Calculated properties

Mg-site Ca (Ca$_{Mg}$) in Sr-åkermanite (Sr$_{2}$MgSi$_{2}$O$_{7}$) (1/4 substitution) was studied in LMBJ, where its calculated widest gap near the Fermi level equals 7.299 eV and its calculated gap between filled and empty levels equals 7.299 eV. Experiment gives undoped Sr2MgSi2O7 (P-421m) an optical gap of 7.0 eV (roughly, between 10 K and room temperature, from the excitation spectra of Eu²⁺).

Within DD-PBE0, Nb-site vanadium in fergusonite LaNbO$_{4}$ [C2/c, No. 15] (1/4 substitution) is found to have a calculated widest gap near the Fermi level of 5.405 eV and a calculated gap between filled and empty levels of 5.405 eV. Measurements on undoped LaNbO4 (monoclinic fergusonite, C2/c) find a band gap of 4.35 eV (powder, UV-vis diffuse reflectance).

Within HSE12, CaAgAsO$_{4}$ [I-4, No. 82] is found to have a calculated widest gap near the Fermi level of 3.926 eV and a calculated gap between filled and empty levels of 3.926 eV.

Mg3Cd3S2Te4 [P1] was studied in HSEsol, where its calculated widest gap near the Fermi level equals 1.906 eV and its calculated gap between filled and empty levels equals 1.906 eV.